- cubic O₃SrTi, Pb-on-Sr substitution, 1 in 8: SCAN calculated largest spacing between adjacent energy levels near the Fermi level 2.239 eV, calculated E_LUMO − E_HOMO 2.239 eV [measured: undoped O3SrTi (cubic perovskite, Pm-3m): band gap 3.2 eV]
- 1T-HfSe₂, two-dimensional structure, 4 layers: LDA calculated smallest valence-to-conduction band gap at the same k-point 1.241 eV [measured: bulk HfSe2 (1T, P-3m1): smallest direct gap 2.02 eV (reflectivity)]
- ordered Al₀.₅Ga₀.₅As [P3m1, trigonal]: PBE+D3 cell volume per atom 23.6 Å^3/atom
- NiRu3Si8 [Pm-3m]: PET-OMat-S (machine-learned potential) (remark: doubtful: the cell and its end members may not have kept one structure) energy relative to the composition-weighted average of NiSi₂ and RuSi₂ in their Fm-3m forms -19.18 meV per atom
- alpha-Sn [Fd-3m, cubic], (111) surface, 11.3 Å film, hydrogen-capped: PBEsol (remark: doubtful: the gap is so narrow that the bands may be crossed or inverted) calculated band gap Eg 0.06 eV [measured: bulk Sn (α (gray tin), Fd-3m): band gap 0.0 eV (zero-gap)]
- Cu₃SSe₃Ta [R3m, rhombohedral]: PBEsol cell volume per atom 21.6 Å^3/atom
- Ni₂Pt [P-3m1, trigonal], (10-11) surface, 8.5 Å film: PBE net magnetization 0.58 Bohr magnetons per atom
- 2H delafossite CuGaO₂, (10-10) surface, 12.7 Å film: PBEsol (remark: doubtful: it includes the strain energy of another functional's geometry) surface formation energy 0.88 J/m^2
- As₂GeKNa [C2, monoclinic]: PET-OMAD-S (machine-learned potential) cell volume per atom 27.8 Å^3/atom
- CoMoRu₂ [P4/mmm, tetragonal]: PW91 DOS near EF (about ±0.4 eV) 0.908 states/eV per atom
- NaAgPdH4 [I-4m2]: PBEsol (remark: doubtful: the cell and its end members may not have kept one structure) energy relative to the composition-weighted average of Na₂PdH₄ and Ag₂PdH₄ in their I4/mmm forms 7.217 meV per atom
- InGa2Se2S [Cm], sheet, 1 layer: PET-OMAD-S+D3(BJ) (machine-learned potential) enthalpy of formation -0.45 eV per atom
- ordered Hf₀.₅Ti₀.₅SSe, Cl-on-S substitution in a sheet, 1 in 12: r2SCAN lattice parameter a 3.606 Å, lattice parameter b 6.257 Å, thickness d from the bottommost to the topmost atom 3.123 Å, average distance from the impurity site to the 3 nearest atoms 2.672 Å, relative variation of the area per atom 0.061 %
- FNZr [F-43m, cubic]: PBEsol cell volume per atom 11.4 Å^3/atom
- α-CuInSe₂: r2SCAN elastic stiffness constant C44 33.15 GPa, Poisson's ratio νH in the Hill approximation 0.331, polycrystalline longitudinal sound velocity 4.027 km/s, polycrystalline transverse sound velocity 2.023 km/s, Debye temperature derived from elastic moduli 232.4 K [measured: Poisson's ratio 0.35 (polycrystal, 295 K, from pulse-echo speeds of sound), longitudinal speed of sound 3.77 km/s (diamond-like, literature experiment), transverse speed of sound 2.1 km/s (diamond-like, literature experiment), Debye temperature 221.9 K (chalcopyrite)]
- ordered Ge₀.₇₅Si₀.₂₅ [P6₃mc, hexagonal], (10-10) surface, 7.0 Å film, hydrogen-capped: r2SCAN+rVV10 E_vac − E_CBM 3.51 eV
- wurtzite AlP [P63mc], neutral Al vacancy, 36-atom cell: rev-vdW-DF2 (remark: doubtful: the moment doesn't fit the electron count, so bands are partly filled on this k-mesh) calculated largest spacing between adjacent energy levels near the Fermi level 1.668 eV, calculated E_LUMO − E_HOMO 0.000 eV [measured: undoped AlP (zincblende, F-43m): band gap 2.49 eV (0 K, indirect)]
- Bi2InSbS2Te4, sheet: PBE (remark: doubtful) valence band maximum below the vacuum level 5.24 eV
- GeSiW [Amm2, orthorhombic], Ga-on-Ge substitution (next to 5 Ge and 5 W), 1 in 8: vdW-DF-cx (remark: doubtful: it includes the strain energy of another functional's geometry) energy of substitution -0.30 eV
- ordered AlP₀.₂₅As₀.₇₅ [Cm, monoclinic]: LDA (remark: doubtful: it includes the strain energy of another functional's geometry) enthalpy of formation -0.49 eV per atom
- Ga2PSb [Pmn21], (100) surface, 4.1 Å film: PBE valence band maximum below the vacuum level 5.34 eV
- GaAl4P5 [I-4], (100) surface, 8.7 Å film: PBEsol+D3(BJ) valence band maximum below the vacuum level 5.59 eV
- CdCo₂Si [P4/mmm, tetragonal]: SevenNet-0 (machine-learned potential) (remark: without LO-TO splitting) maximum zone-center phonon frequency (no LO-TO splitting) 290 1/cm
- Sn3S2O4, sheet: HSE03 calculated band gap Eg 3.78 eV